Computed values

Within DFT-HSE06, Na₄ON₆ (Cmce, orthorhombic) is found to have a calculated minimum direct band gap of 3.95 eV. Within DFT-r2SCAN, PtPd₂Fe (P4/mmm, tetragonal) is found to have an average volume per atom of 14.5 Å³ per atom. Ag₃Na₄Cl₇ (I4/mmm, tetragonal) was studied in r²SCAN+rVV10, where its mass density equals 3.72 g/cm^3. Within DFT-r2SCAN, Zn₃HgRh₂U₃ (P-62m, hexagonal) is found to have a mass density of 12.15 g/cm^3, an energy relative to the most stable decomposition products of 20 meV/atom, an energy of cohesion of 3.92 eV/atom and a DOS at the Fermi level of 0.81 per eV per atom. Within DFT-r2SCAN, trirutile V₂LiF₆ is found to have a largest atomic magnetic moment of 1.91 μ_B, a μ0M of 0.58 T, an unsigned degree of spin polarisation at EF of 100 % and a magnetic energy difference ΔE = E_other − EFM (lowest-energy other order) of 14.2 meV per magnetic atom. Within DFT-r2SCAN, GeReF₈ (C222₁, orthorhombic) is found to have a ΔHf of -2.32 eV/atom. MoRbF₄ (C2, monoclinic) was studied in DFT-r2SCAN, where its average volume per atom equals 21.6 Å³ per atom. Within DFT-PBE, Y2Cu6Be9Al2 (R-3m) is found to have a ΔHf of -0.19 eV/atom. Within DFT-r2SCAN, Zr₂As (P6₃/mmc, hexagonal) is found to have an average volume per atom of 22.3 Å³ per atom. Within r²SCAN+rVV10, Au₃Cs₃P₂ (Cmcm, orthorhombic) is found to have an average volume per atom of 32.1 Å³ per atom. MnNH₃S (P2₁/m, monoclinic) was studied in r²SCAN+rVV10, where its mass density equals 2.18 g/cm^3 and its energy of cohesion equals 3.67 eV/atom. BaPb2F6 (P3) was studied in DFT-r2SCAN, where its average volume per atom equals 16.4 Å³ per atom. Within r²SCAN with independent particles and HSE06's gap, at long wavelengths, NbYO₄ (P2/c, monoclinic) (gap: HSE06, wavelength: 589, thickness: 500) is found to have an index of refraction n(λ → ∞) at the independent-particle level of 2.10 and a long-wavelength birefringence in the independent-particle approximation of 0.125. Within DFT-r2SCAN, PaO2F (Pnma) is found to have a rigidity modulus of 46 GPa and a Young's modulus of 126 GPa. CuNi₅SiAs₂ (Amm2, orthorhombic) was studied in DFT-r2SCAN, where its mass density equals 8.15 g/cm^3, its energy of cohesion equals 4.45 eV/atom and its DOS at the Fermi level equals 0.51 per eV per atom. MnCo2B (Pnma) was studied in DFT-PBE, where its ΔHf equals -0.24 eV/atom. Within r²SCAN+U, Rb2MnF5 (Cmc21) (remark: the magnetic order is undecided) is found to have a largest atomic magnetic moment of 3.28 μ_B, a μ0M of 0.31 T and a magnetic energy difference ΔE = E_other − EFM (lowest-energy other order) of 0.0 meV per magnetic atom. In the lab, Rb2MnF5 (P4/mmm) shows an ordered moment of 3.3 μB (for Mn, neutron powder diffraction). Fe₂YO₆ (P-31m, trigonal) was studied in r²SCAN+U, where its average volume per atom equals 11.4 Å³ per atom. Within DFT-r2SCAN, ZnAg₂Na₂Te₃ (P6₃mc, hexagonal) is found to have an average volume per atom of 26.4 Å³ per atom. B1 LuTe was studied in DFT-PBE, where its total magnetic moment per atom equals 0.00 μ_B/atom. Mn₃OC₂N₄ (R-3m, rhombohedral) was studied in DFT-HSE06, where its calculated minimum direct band gap equals 3.67 eV. MnMg₄S₅ (I4/mmm, tetragonal) was studied in DFT-r2SCAN, where its mass density equals 2.96 g/cm^3, its energy relative to the most stable decomposition products equals 11 meV/atom and its energy of cohesion equals 4.04 eV/atom. InRh₂Er (Fm-3m, cubic) was studied in DFT-PBE (remark: 4f moments left out), where its total magnetic moment per atom equals 0.00 μ_B/atom. TcTl₃O₅ (P6₃mc, hexagonal) was studied in DFT-r2SCAN, where its ΔHf equals -1.14 eV/atom. Within DFT-r2SCAN, Pt2In3 (P-3m1) is found to have a bulk modulus of 128 GPa. LuUF8 (P-42m) was studied in r²SCAN+U, where its average volume per atom equals 12.6 Å³ per atom. Zr₂CeO₆ (P4₂/nmc, tetragonal) was studied in DFT-r2SCAN, where its rigidity modulus equals 65 GPa and its Young's modulus equals 174 GPa. Within vdW-DF3-opt2, AlNaCs₂P₂ (Ibam, orthorhombic) is found to have a mass density of 3.70 g/cm^3 and an energy relative to the most stable decomposition products of -65 meV/atom. VNbO₄ (Cmmm, orthorhombic) was studied in r²SCAN+U, where its ΔHf equals -2.80 eV/atom. Fe₂Ba₂O₅ (I4/mmm, tetragonal) was studied in r²SCAN+rVV10, where its total magnetic moment per atom equals 1.11 μ_B/atom. CoCu₃K₂S₄ (C222, orthorhombic) was studied in DFT-r2SCAN, where its total magnetic moment per atom equals 0.00 μ_B/atom. Within DD-r²SCANH with spin-orbit coupling, BaSeS (Cc) is found to have a calculated VBM–CBM gap of 2.65 eV.